{"compound": "Hf2Ni2Al", "space_group": "P4/mbm", "method": "MACE-MPA-0 (machine-learned potential)", "Hill-averaged shear modulus G_H [GPa]": 54.74, "isotropic Young's modulus in the Voigt–Reuss–Hill (VRH) scheme [GPa]": 145.2, "C11 [GPa]": 180.7, "C12 [GPa]": 111.9, "C13 [GPa]": 115.8, "C33 [GPa]": 211.2}
{"compound": "MgZnGe2O6", "space_group": "R3", "method": "PBE", "Hill-averaged shear modulus G_H [GPa]": 74.49, "isotropic Young's modulus in the Voigt–Reuss–Hill (VRH) scheme [GPa]": 193.8, "C11 [GPa]": 329.0, "C12 [GPa]": 133.3}
{"compound": "PtRu3Ni2Si3", "space_group": "Amm2", "method": "MACE-MPA-0 (machine-learned potential)", "Hill-averaged shear modulus G_H [GPa]": 82.25, "isotropic Young's modulus in the Voigt–Reuss–Hill (VRH) scheme [GPa]": 219.4, "highest Γ-point phonon frequency of the simulation cell [cm⁻¹]": 358.6, "Hill-averaged Poisson ratio": 0.334, "longitudinal sound velocity v_l (polycrystalline) [km/s]": 5.685, "isotropic aggregate V_S [km/s]": 2.838}
{"compound": "Nb4CNS2", "space_group": "P-3m1", "method": "MACE-MPA-0 (machine-learned potential)", "Hill-averaged shear modulus G_H [GPa]": 82.71, "isotropic Young's modulus in the Voigt–Reuss–Hill (VRH) scheme [GPa]": 212.9, "C11 [GPa]": 252.2, "C12 [GPa]": 97.43, "C13 [GPa]": 132.9, "C33 [GPa]": 280.3}
{"compound": "Ga2ScAlO6", "space_group": "Cm", "method": "SevenNet-l3i5 (machine-learned potential)", "Hill-averaged shear modulus G_H [GPa]": 69.94, "isotropic Young's modulus in the Voigt–Reuss–Hill (VRH) scheme [GPa]": 182.1, "highest Γ-point phonon frequency of the simulation cell [cm⁻¹]": 717.4, "energy of mixing ΔE_mix (reference states: GaAlO3 and GaScO3, both in space group C2/m) [meV atom⁻¹]": 30.89, "Hill-averaged Poisson ratio": 0.302, "longitudinal sound velocity v_l (polycrystalline) [km/s]": 7.331}
{"compound": "AlB3Sb2As2", "space_group": "Cmm2", "method": "PET-OMAD-S+D3(BJ) (machine-learned potential)", "Hill-averaged shear modulus G_H [GPa]": 60.09, "isotropic Young's modulus in the Voigt–Reuss–Hill (VRH) scheme [GPa]": 149.2, "highest Γ-point phonon frequency of the simulation cell [cm⁻¹]": 630.9, "energy of mixing ΔE_mix (reference states: AlB3Sb4 and AlB3As4, both in space group P-43m) [meV atom⁻¹]": 37.13}
{"compound": "α-gallium oxide", "space_group": "R-3c", "method": "SevenNet-0 (machine-learned potential)", "Hill-averaged shear modulus G_H [GPa]": 76.43, "isotropic Young's modulus in the Voigt–Reuss–Hill (VRH) scheme [GPa]": 203.6, "C11 [GPa]": 340.3, "C12 [GPa]": 171.1, "C13 [GPa]": 123.5, "C33 [GPa]": 311.9, "observed": "Ga2O3 (R-3c): Young's modulus 283.4 GPa (film, (0001) face, nanoindentation); Ga2O3 (β, C2/m): shear modulus 88 GPa (single crystal)"}
{"compound": "FeCu", "space_group": "P4/mmm", "method": "PET-OMat-S (machine-learned potential)", "Hill-averaged shear modulus G_H [GPa]": 61.94, "isotropic Young's modulus in the Voigt–Reuss–Hill (VRH) scheme [GPa]": 163.3, "Hill-averaged Poisson ratio": 0.318, "longitudinal sound velocity v_l (polycrystalline) [km/s]": 5.262, "isotropic aggregate V_S [km/s]": 2.718, "elastic Debye temperature θ_D [K]": 397.7}
{"compound": "InGaNAs", "space_group": "Pm", "method": "SevenNet-l3i5 (machine-learned potential)", "Hill-averaged shear modulus G_H [GPa]": 22.67, "isotropic Young's modulus in the Voigt–Reuss–Hill (VRH) scheme [GPa]": 61.20, "highest Γ-point phonon frequency of the simulation cell [cm⁻¹]": 408.0, "energy of mixing ΔE_mix (reference states: In2NAs and Ga2NAs, both in space group Pmn21) [meV atom⁻¹]": -1.096, "Hill-averaged Poisson ratio": 0.350, "empirical Vickers hardness estimate [GPa]": 3.423}
{"compound": "Rb2ZnNiCl6", "space_group": "P-3m1", "method": "PBEsol", "Hill-averaged shear modulus G_H [GPa]": 5.75, "isotropic Young's modulus in the Voigt–Reuss–Hill (VRH) scheme [GPa]": 15.67, "highest Γ-point phonon frequency of the simulation cell [cm⁻¹]": 276.6, "largest atomic spin magnetic moment [μ_B]": 1.416, "energy of mixing ΔE_mix (reference states: RbNiCl3 and RbZnCl3, both in space group P63/mmc) [meV atom⁻¹]": 1.396, "Hill-averaged Poisson ratio": 0.362}
{"compound": "CoAgSiGe", "space_group": "Pmc21", "method": "PET-OMat-S (machine-learned potential)", "Hill-averaged shear modulus G_H [GPa]": 31.27, "isotropic Young's modulus in the Voigt–Reuss–Hill (VRH) scheme [GPa]": 85.13, "highest Γ-point phonon frequency of the simulation cell [cm⁻¹]": 344.7}
{"compound": "ordered HgS0.5Se0.5", "space_group": "P3m1", "method": "PET-MAD-S 1.6 (machine-learned potential)", "Hill-averaged shear modulus G_H [GPa]": 14.20, "isotropic Young's modulus in the Voigt–Reuss–Hill (VRH) scheme [GPa]": 38.91, "C11 [GPa]": 68.67, "C12 [GPa]": 42.44, "C13 [GPa]": 35.99, "C33 [GPa]": 82.88}
{"compound": "MnSnAs2O8", "space_group": "C2/m", "method": "PET-OMat-S (machine-learned potential)", "Hill-averaged shear modulus G_H [GPa]": 42.05, "isotropic Young's modulus in the Voigt–Reuss–Hill (VRH) scheme [GPa]": 104.5}
{"compound": "B6P5As", "space_group": "Cm", "method": "PET-MAD-S 1.6+D3(BJ) (machine-learned potential)", "Hill-averaged shear modulus G_H [GPa]": 152.7, "isotropic Young's modulus in the Voigt–Reuss–Hill (VRH) scheme [GPa]": 351.6, "Hill-averaged Poisson ratio": 0.151, "empirical Vickers hardness estimate [GPa]": 23.06}
{"compound": "ordered Ga0.6Al0.4As0.2Sb0.8", "space_group": "Cm", "method": "SevenNet-0 (machine-learned potential)", "Hill-averaged shear modulus G_H [GPa]": 18.15, "isotropic Young's modulus in the Voigt–Reuss–Hill (VRH) scheme [GPa]": 48.17, "Hill-averaged Poisson ratio": 0.327, "empirical Vickers hardness estimate [GPa]": 2.740, "longitudinal sound velocity v_l (polycrystalline) [km/s]": 3.845, "isotropic aggregate V_S [km/s]": 1.949}
{"compound": "ScNbB2", "space_group": "Pmn21", "method": "MACE-MPA-0 (machine-learned potential)", "Hill-averaged shear modulus G_H [GPa]": 129.4, "isotropic Young's modulus in the Voigt–Reuss–Hill (VRH) scheme [GPa]": 316.3}